hexagonal B4 Ca1 Y1 in P6/mmm, #191 was studied in r2SCAN, where its phonon-limited basal-plane resistivity at 300 K equals 22.93 μΩ-cm, its phonon contribution to the c-axis resistivity at 300 K equals 184.3 μΩ-cm, its electron-phonon coupling strength λ equals 0.441 and its electronic mean free path at T = 300 K equals 6.824 nm.

Within r2SCAN, tetragonal Hf2 In1 Ta1 in P4/mmm, #123 (remark: doubtful) is found to have a phonon-limited basal-plane resistivity at 300 K of 39.40 μΩ-cm, a phonon contribution to the c-axis resistivity at 300 K of 98.49 μΩ-cm, an electron-phonon coupling strength λ of 0.841 and an electronic mean free path at T = 300 K of 2.672 nm.

Within r2SCAN, tetragonal TiSb$_2$ (titanium diantimonide) in P4/nmm, #129 is found to have a phonon-limited basal-plane resistivity at 300 K of 40.42 μΩ-cm, a phonon contribution to the c-axis resistivity at 300 K of 312.3 μΩ-cm, an electron-phonon coupling strength λ of 0.534 and an electronic mean free path at T = 300 K of 4.325 nm.

Within r2SCAN, Ba2Ir in P63mc is found to have a phonon-limited basal-plane resistivity at 300 K of 102.0 μΩ-cm, a phonon contribution to the c-axis resistivity at 300 K of 83.67 μΩ-cm, an electron-phonon coupling strength λ of 0.551 and an electronic mean free path at T = 300 K of 3.516 nm.

Ti3C2Sn MAX phase in P63/mmc was studied in PBEsol, where its phonon-limited basal-plane resistivity at 300 K equals 12.75 μΩ-cm, its phonon contribution to the c-axis resistivity at 300 K equals 18.83 μΩ-cm, its electron-phonon coupling strength λ equals 0.213 and its electronic mean free path at T = 300 K equals 12.81 nm.

Within PBEsol, tetragonal Nb1 Sn2 in I4/mcm, #140 is found to have a phonon-limited basal-plane resistivity at 300 K of 37.89 μΩ-cm, a phonon contribution to the c-axis resistivity at 300 K of 24.44 μΩ-cm, an electron-phonon coupling strength λ of 0.755 and an electronic mean free path at T = 300 K of 4.978 nm.

trigonal Al2 C4 Ti5 V1 in P3m1, #156 was studied in r2SCAN, where its phonon-limited basal-plane resistivity at 300 K equals 24.48 μΩ-cm, its phonon contribution to the c-axis resistivity at 300 K equals 105.1 μΩ-cm, its electron-phonon coupling strength λ equals 0.234 and its electronic mean free path at T = 300 K equals 8.484 nm.

tetragonal Ag2 Cu2 In2 Ti1 Zr1 in P$\bar{4}$m2, #115 (in the ZrTiPd$_2$Cu$_2$In$_2$ lattice) was studied in r2SCAN, where its phonon-limited basal-plane resistivity at 300 K equals 21.94 μΩ-cm, its phonon contribution to the c-axis resistivity at 300 K equals 20.49 μΩ-cm, its electron-phonon coupling strength λ equals 0.322 and its electronic mean free path at T = 300 K equals 6.604 nm.

Within r2SCAN, tetragonal Nb1 Ni1 Pt2 in I$\bar{4}$m2, #119 is found to have a phonon-limited basal-plane resistivity at 300 K of 17.61 μΩ-cm, a phonon contribution to the c-axis resistivity at 300 K of 18.56 μΩ-cm, an electron-phonon coupling strength λ of 0.324 and an electronic mean free path at T = 300 K of 8.422 nm.

trigonal Au1 Pt2 in P$\bar{3}$m1, #164 was studied in r2SCAN, where its phonon-limited basal-plane resistivity at 300 K equals 10.24 μΩ-cm, its phonon contribution to the c-axis resistivity at 300 K equals 11.06 μΩ-cm, its electron-phonon coupling strength λ equals 0.471 and its electronic mean free path at T = 300 K equals 7.596 nm.

Within r2SCAN, cubic Ta (tantalum) in Im$\bar{3}$m, #229 (uniaxially strained by +1% along [001]) is found to have a phonon-limited basal-plane resistivity at 300 K of 14.30 μΩ-cm, a phonon contribution to the c-axis resistivity at 300 K of 14.71 μΩ-cm, an electron-phonon coupling strength λ of 1.021 and an electronic mean free path at T = 300 K of 3.345 nm. In experiments on unstrained Ta (Im-3m), the resistivity is 12.4 μΩ cm (bulk) and the electron–phonon coupling constant is 0.67 (by McMillan's formula, inverted McMillan formula from Tc and the Debye temperature). In experiments on unstrained Ta (bcc, Im-3m), the resistivity is 12.3 μΩ cm.

trigonal La1 N1 O2 Y2 in P$\bar{3}$m1, #164 was studied in r2SCAN, where its phonon-limited basal-plane resistivity at 300 K equals 16.93 μΩ-cm, its phonon contribution to the c-axis resistivity at 300 K equals 30.39 μΩ-cm, its electron-phonon coupling strength λ equals 0.190 and its electronic mean free path at T = 300 K equals 16.60 nm.